Calculated properties

rVV10 run on Li6YLuAs4 (lithium yttrium lutetium arsenide) (C2/m, No. 12), (100) plane strained biaxially by +3%, remaining dimensions unchanged finished: calculated bandgap energy = 0.18 eV
GAM run on Sn4Si3C (P3m1, No. 156), +0.75% equibiaxial strain in (0001) finished: calculated bandgap energy = 0.00 eV
LDA run on Rh3Ni2 (C2/m) finished: calculated bandgap energy = 0.00 eV
HSE06 run on VWB2 (Amm2), at 10 GPa finished: calculated bandgap energy = 0.00 eV
LDA run on TiRhCu4 (F-43m) finished: calculated bandgap energy = 0.00 eV
HSE06 run on Ta-Rh-Cu compound Ta4RhCu (Cmmm, No. 65) finished: calculated bandgap energy = 0.00 eV
HSE06 run on Ga3AlP2Sb2 (Cmm2, No. 35), ε_[001] = +4.5%, uniaxial finished: calculated bandgap energy = 0.78 eV
HISS run on Zn6In2N (Fm-3m) finished: calculated bandgap energy = 0.00 eV
HSEsol run on La-Hg-Al compound LaHg3Al (I4mm, No. 107), (001) plane strained biaxially by +1%, remaining dimensions unchanged finished: calculated bandgap energy = 0.00 eV
HSE06 run on HfNbCSb (P63mc) finished: calculated bandgap energy = 0.00 eV
HLE17 run on CuAu-ordered GaAlN2 (P-4m2, No. 115), at a pressure of 2.5 GPa finished: calculated bandgap energy = 3.45 eV
WC run on Ta4SiC2Sb (P-6m2) finished: calculated bandgap energy = 0.00 eV
PBEsol run on CsAgCdO2 (C2/m), on the lattice of CsNaCdO2 finished: calculated bandgap energy = 0.60 eV
HSE06 run on Ni-Pd-Tl compound Ni3PdTl8 (Pm-3m, No. 221) finished: calculated bandgap energy = 0.00 eV
B3LYP run on In2Al2P3As (P-4m2, No. 115) finished: calculated bandgap energy = 2.40 eV
HSE06 run on Ca-Zn-In compound CaZn2In (Fm-3m, No. 225) finished: calculated bandgap energy = 0.00 eV
TPSS run on BaPdRhGe2 (barium palladium rhodium germanide) (I-4m2, No. 119), constrained to the BaCoRhGe2 lattice finished: calculated bandgap energy = 0.00 eV
LAK run on Zr4CdAg (P4/mmm) finished: calculated bandgap energy = 0.00 eV
HSE06 run on MgGa2SiN4 (I-42m, No. 121), at a pressure of 3 GPa finished: calculated bandgap energy = 4.32 eV
mTASK run on Li-Zr-Pd-Al compound LiZrPdAl (F-43m, No. 216) finished: calculated bandgap energy = 1.36 eV
PBEsol run on PbSi4O9 (C2) finished: calculated bandgap energy = 3.49 eV
revM11 run on SrClI (P4/nmm, No. 129) finished: calculated bandgap energy = 9.67 eV
LDA run on NiSi (nickel monosilicide) (C2/m, No. 12) finished: calculated bandgap energy = 0.00 eV; vs experimental value: NiSi (Pnma): band gap 0 eV (a metal, no gap)
HSE06 run on WMnAl (I4mm), on the lattice of CrMnAl finished: calculated bandgap energy = 0.00 eV
r²SCAN run on Ba2Ca2AgAu3Bi4 (Cm, No. 8) finished: calculated bandgap energy = 0.00 eV
LDA run on chalcopyrite silver aluminum sulfide (I-42d, No. 122) finished: calculated bandgap energy = 2.02 eV; vs experimental value: band gap 3.13 eV (chalcopyrite)
vdW-DF-cx run on SrPb2O2Cl2 (C2/m, No. 12) finished: calculated bandgap energy = 2.37 eV
LDA run on zinc-blende InSb (F-43m), +1% uniaxial strain along [110] finished: calculated bandgap energy = 0.00 eV; vs experimental value: unstrained InSb (ZnS type, F-43m): band gap 0.17 eV (298 K)
TPSSh run on CsRbSbF5 (Amm2, No. 38) finished: calculated bandgap energy = 5.79 eV
r2SCAN+rVV10 run on SrPb3S4 (strontium lead sulfide) (R-3m, No. 166), ε_[1-100] = -0.5%, uniaxial finished: calculated bandgap energy = 1.17 eV
PBEsol run on Sc2S (scandium sulfide) (P4/nmm, No. 129) finished: calculated bandgap energy = 0.00 eV
SOGGA run on Hf2SnC MAX phase (P63/mmc) finished: calculated bandgap energy = 0.00 eV